First-principles data

Calculations on Zn₃SSe₂ (Cc, No. 9) with PET-OMAD-S (machine-learned potential) yield a formation energy of -0.72 eV per atom.

With PBEsol, we obtain for CdAlB4 (Immm) a formation energy of 0.29 eV per atom.

With MACE-MPA-0 (machine-learned potential), we obtain for Ti₃W₃Ge₂Si (P6̄2m, No. 189) a formation energy of -0.44 eV per atom.

Calculations on BaSrPdAg (Amm2, No. 38) with SevenNet-l3i5 (machine-learned potential) yield a formation energy of -0.45 eV per atom.

With SCAN+rVV10, we obtain for ordered WSe₁.₅Te₀.₅ (P6̄m2, No. 187) a formation energy of -0.37 eV per atom.

Calculations on ordered Sr₀.₅Ca₀.₅F₂ (Cmmm, No. 65) with LDA yield a formation energy of -4.08 eV per atom.

With LDA, we obtain for Hf₃TaS₆Se₂ (C2/m, No. 12) (remark: doubtful: it includes the strain energy of another functional's geometry) a formation energy of -1.45 eV per atom.

With HSE06+D3(BJ), we obtain for ZnAlCl4 (P-1) a formation energy of -1.45 eV per atom.

With PET-OMat-S (machine-learned potential), we obtain for Zr5Al (Cmmm) a formation energy of -0.17 eV per atom.

With r2SCAN, we obtain for Sc₄Fe₃Ru (Im3̄m, No. 229) (remark: doubtful) a formation energy of -0.07 eV per atom.

With r2SCAN, we obtain for CrZnSn2O6 (R3) a formation energy of -1.73 eV per atom.

Calculations on Mn₂CoPt₉ (P3̄m1, No. 164) with PBEsol (remark: not the ground state) yield a formation energy of -0.21 eV per atom.

With BLYP, we obtain for RbCsZnO₂ (I4mm, No. 107) a formation energy of -1.42 eV per atom.

Calculations on BaZn4GeSi2 (P4/mmm) with PET-OMat-S (machine-learned potential) yield a formation energy of -0.18 eV per atom.

With rev-vdW-DF2, we obtain for ordered Zn₀.₅Cd₀.₅At₂ (I4̄, No. 82) (superlattice period 1 + 1) a formation energy of -0.62 eV per atom.

Calculations on Ba3HfTi2O9 (P-3m1) with SevenNet-0 (machine-learned potential) yield a formation energy of -3.22 eV per atom.

With r2SCAN, we obtain for Sc3B4 (Immm) a formation energy of -0.72 eV per atom.

With PBEsol, we obtain for Zr₄Mo₄Al₃Ga (Amm2, No. 38) a formation energy of -0.31 eV per atom.

Calculations on SnCuS2 (Pmna) with r2SCAN yield a formation energy of -0.12 eV per atom.

With optB88-vdW, we obtain for InCu3O2 (P2) (remark: doubtful: it includes the strain energy of another functional's geometry) a formation energy of -0.58 eV per atom.

With vdW-DF-C09, we obtain for lanthanum trialuminide (Pmmn, No. 59) (remark: doubtful: it includes the strain energy of another functional's geometry) a formation energy of -0.39 eV per atom. As measured, LaAl3 (P63/mmc) has a formation enthalpy of -176 kJ/mol, or -0.456 eV/atom (powder, direct calorimetry).

With LDA, we obtain for MgZn₃S₃Te (P3m1, No. 156) a formation energy of -0.77 eV per atom.

With vdW-DF-cx, we obtain for WPt₂S₂Se₄ (P3m1, No. 156) a formation energy of -0.40 eV per atom.

Calculations on BaMgAg (P-6m2) with r2SCAN yield a formation energy of -0.15 eV per atom.